Simulation summary

Calculations on ordered InP0.6As0.4 [Cm] (+2.4% uniaxial deformation along [010], cell otherwise fixed) with GGA-PBEsol (remark: doubtful: the gap is so narrow that the bands may be crossed or inverted) yield a calculated direct band gap of 0.026 eV. As measured, InP0.6As0.4 (alloy, F-43m) has a band gap of 0.93 eV (film, 4 K, photoluminescence).
Calculations on Al2CTe [R3m] (+3% shear, axes [1-100] and [0001]) with HSE yield a calculated direct band gap of 1.090 eV.
Calculations on CuAu-ordered GaAs0.5Sb0.5 [P-4m2] with HSE yield a calculated direct band gap of 0.469 eV. As measured, GaAs0.5Sb0.5 (alloy, F-43m) has a band gap of 0.81 eV.
With GGA-PBEsol, we obtain for layered LiCoO2 [R-3m] a calculated direct band gap of 1.006 eV.
Calculations on an isolated sheet of zirconium diselenide with WC yield a calculated direct band gap of 1.109 eV.
Calculations on AsGa2Al3N6 [Cm] with GW (G0W0@PBE) (remark: doubtful: the cell's symmetry or starting geometry may have kept it from a lower structure) yield a calculated direct band gap of 2.014 eV.
Calculations on CuNbO3 [R-3c] with HSE yield a calculated direct band gap of 1.399 eV. In the lab, CuNbO3 (C2/m) shows a smallest direct gap of 2.09 eV (powder, diffuse reflectance).
Calculations on ordered HfSnSe0.5S3.5 [P1] (biaxially strained by +1% in the (001) plane) with HSE06@PBE (remark: doubtful: the step to a band edge, which was taken from another method's bands, may not hold here) yield a calculated direct band gap of 0.627 eV.
With HSE06@PBE, we obtain for KNaGeAs2 [Ima2] (-1.5% biaxial strain in the (001) plane) a calculated direct band gap of 1.360 eV.
Calculations on Pb2ZrTiO6 [P4/mmm] with HSE yield a calculated direct band gap of 2.829 eV.
With HSE06@PBE, we obtain for Si9Ge3N16 [P1] (-1% biaxial strain in the (100) plane) a calculated direct band gap of 5.551 eV.
Calculations on rhombohedral barium titanate with PBEsol0 yield a calculated direct band gap of 4.761 eV. Experiment gives BaTiO3 (tetragonal, P4mm) a smallest direct gap of 3.05 eV (single crystal, 298 K, from k^2 extrapolation, optical absorption edge).